PET-MAD-S 1.6 (machine-learned potential) gives AuCuSn2 (space group P-3m1) (-4.5% uniaxial strain along [1-100]) a volume of 20.4 A^3/atom.
PBE predicts that SiO2 (space group Fd-3m) has a volume of 17.3 A^3/atom. When it is measured, the volume is 15.04 Å³/atom (diffraction).
PET-MAD-S 1.6 (machine-learned potential) gives In8SeS4Te3 (space group Cmm2) (-0.75% uniaxial strain along [001]) a volume of 28.9 A^3/atom.
PBEsol gives Co6AgNi (space group P-6m2) a volume of 11.2 A^3/atom.
PBE predicts that Ti (space group Fm-3m) has a volume of 17.3 A^3/atom. In the lab, Ti (P63/mmc) shows a volume of 17.64 Å³/atom (diffraction).
PBEsol predicts that WPb2 (space group P6222) (ε_biax = -1% in the (0001) plane) has a volume of 21.4 A^3/atom.
SevenNet-0 (machine-learned potential) gives In2GaAlAs4 (space group R3m) a volume of 26.6 A^3/atom.
LDA gives cubic germanium telluride (space group Fm-3m) a volume of 25.4 A^3/atom. Measurements on it find a volume of 27.27 Å³/atom (diffraction).